formula	space group	system	method	remark	result	measured
SnSiGe2O8	C2	-	DFT-PBEsol	-	ΔHf -1.87 eV per atom	-
ZrSc2CaO6	#14	-	DFT-PBEsol	-	minimum interatomic distance 1.990 Å	-
ordered In0.75Ga0.25P0.25As0.5Sb0.25	#6	-	DFT-PBE	doubtful: it includes the strain energy of another functional's geometry	ΔHf -0.20 eV per atom	-
Cd4LaNaP4	#10	-	DFT-PBEsol	-	hole effective mass (harmonic mean over directions) 0.209 m0	-
K4HgPAs	R3m	Si substituting for As, 1 in 4	DFT-PBEsol	-	M_tot per cell 1 μB; largest on-site spin moment 0.164 μB	-
TlPd5As	#123	-	revTPSS	-	density of states within about 0.4 eV of the Fermi energy 0.227 states/eV per atom	-
TiSi (titanium monosilicide)	-	thin (100)-oriented layer, with a thickness of about 7 Å	DFT-PBE	-	work function φ 3.92 eV	-
SnGeS2Se2	Pm	sheet, 1 layer	HSE06@PBE	doubtful	ionisation energy 6.57 eV	-
In (indium)	#194	(0001) slab, 5.5 Å thick film	DFT-PBE	-	theoretical electronic band gap 0.00 eV	bulk In (phase not stated): band gap = 0 eV (a metal, no gap)
MoS2 (molybdenum disulfide)	-	two-dimensional (2D) nanosheet	DFT-PBEsol	-	ionisation energy 5.94 eV	-
Ge3C	R3m	neutral Ge-on-C antisite, 28-atom cell, Ge-rich	AM05	doubtful: it includes the strain energy of another functional's geometry	formation energy E_f 0.10 eV	-
ordered PbS0.75Se0.25	#166	neutral vacant Se site, simulation box of 32 atoms	DFT (LDA)	doubtful	M_tot per cell 0.005 μB	-
antifluorite lithium oxide	-	neutral O self-interstitial, simulation box of 48 atoms	r2SCAN+rVV10	-	theoretical largest eigenvalue gap in the neighborhood of the Fermi level 4.804 eV; theoretical occupied-unoccupied gap 4.804 eV	undoped Li2O (Fm-3m): band gap = 8.0 eV
ordered Mg0.2Cd0.4Zn0.4Te	#8	neutral vacant Te site (next to 1 Mg and 3 Zn), simulation box of 30 atoms	r2SCAN+rVV10	-	theoretical largest eigenvalue gap in the neighborhood of the Fermi level 1.372 eV; theoretical occupied-unoccupied gap 1.372 eV	-
Hf4ZrS10	C2/m	-	MACE-MPA-0+D3(BJ) (machine-learned potential)	-	GH 25.28 GPa; VRH Young's modulus 64.13 GPa	-
tetragonal strontium titanate	-	(100) slab, 11.0 Å thick film	DFT-PBEsol	-	ionisation energy 6.32 eV	SrTiO3 (cubic perovskite, Pm-3m): ionisation energy = 7.5 eV ((001) face, photoelectron spectroscopy)
GeSi2	#2	neutral Si-on-Ge antisite (next to 1 Ge and 3 Si), simulation box of 24 atoms	HSE06@PBE	-	theoretical largest eigenvalue gap in the neighborhood of the Fermi level 1.106 eV; theoretical occupied-unoccupied gap 1.106 eV	-
Nb3B2	#127	Ta on the Nb site (6-fold site), site fraction 1/18	PET-OMAD-S (machine-learned potential)	-	substitutional energy -0.08 eV	-
Mg3ZnSe2S2	P4/mmm	-	DFT-PBE	doubtful: it includes the strain energy of another functional's geometry	mixing energy relative to Mg3ZnS4 and Mg3ZnSe4 in the Pm-3m structure 14.01 meV per atom	-
TaTiSiGe	#8	(010) slab, 7.1 Å thick film	DFT-PBE	-	surface energy 1.70 J/m²	-
InScSiGeO7	#1	-	DFT-PBEsol	-	me* 0.43 m0	-
L12 Ag3Au	Pm-3m	(111) surface, 9.6 Å film	PW91	-	work function φ 4.62 eV	-
NbGaS2Se2	#6	two-dimensional (2D) nanosheet, 1L	PBE+D3(BJ)	-	ΔHf -0.58 eV per atom	-
InGa2Y3N6	#8	-	DFT-PBE	-	hole effective mass (harmonic mean over directions) 0.656 m0	-